Calculated properties

formula, symmetry, system, functional, result
triclinic ordered Al2PI1.625Br1.375, P1, -, PBE0, theoretical band gap 3.8 eV
W2TeSe3, P63/mmc, -, r²SCAN+rVV10, bulk modulus 47 GPa
γ-dicalcium silicate, -, -, an estimate of Ce³⁺'s light (PBEsol ΔSCF and a learned potential's force constants), estimated Stokes shift of Ce³⁺ 0.37 eV; estimated width of each of Ce³⁺'s two emission bands at 300 K 252 meV
orthorhombic ZnGaOF3, Pmn2_1, -, DFT-HSE06, theoretical least direct gap 4.50 eV; theoretical band gap with spin-orbit coupling 4.50 eV
Ca6Bi2S9, C2/c, -, DFT-r2SCAN, electronic permittivity by r2SCAN 6.29
Cs2LuYSi2S8, P21, -, "an estimate of Ce³⁺'s light (PBEsol ΔSCF and a learned potential's force constants, scaled to measurement)", estimated energy of Ce³⁺'s 5d-4f emission 2.63 eV
La22GdThO32Cl8, P4mm, -, DFT-r2SCAN, largest atomic moment 6.87 μB; magnetisation 0.00 T; lead of parallel spins over the best other order -2 meV per magnetic atom
monoclinic YCu2ScTe4, P2/m, -, "r²SCAN, harmonic", "lowest optical phonon at Γ (negative if imaginary) by r2SCAN 46 cm⁻¹; highest phonon at Γ without the LO shift by r2SCAN 221 cm⁻¹; lowest phonon among the waves that double the cell (negative if imaginary) by r2SCAN 30 cm⁻¹; most imaginary phonon (negative, or 0 if there is none) by r2SCAN 0 cm⁻¹; top of the phonon spectrum by r2SCAN 232 cm⁻¹; mean phonon frequency by r2SCAN 118 cm⁻¹"
rhombohedral Cd9In14GeS32, R3m, -, DFT-r2SCAN, shear modulus 24 GPa; Young's modulus 64 GPa
orthorhombic Sr2Ni2GeP (100), Cmc2_1, -, DFT-r2SCAN, surface energy 0.7 J/m2
La3CSb, P4/mbm, -, DFT-r2SCAN, bulk modulus 67 GPa
MoTe2O7, P21/c, interstitial K, "the study of a defect (r²SCAN, against HSE06's band edges, with one trapped carrier's self-interaction removed)", "defect's formation energy in mid-gap, under the growth that favours it 0.99 eV; mid-gap cost of interstitial K from its element -2.22 eV"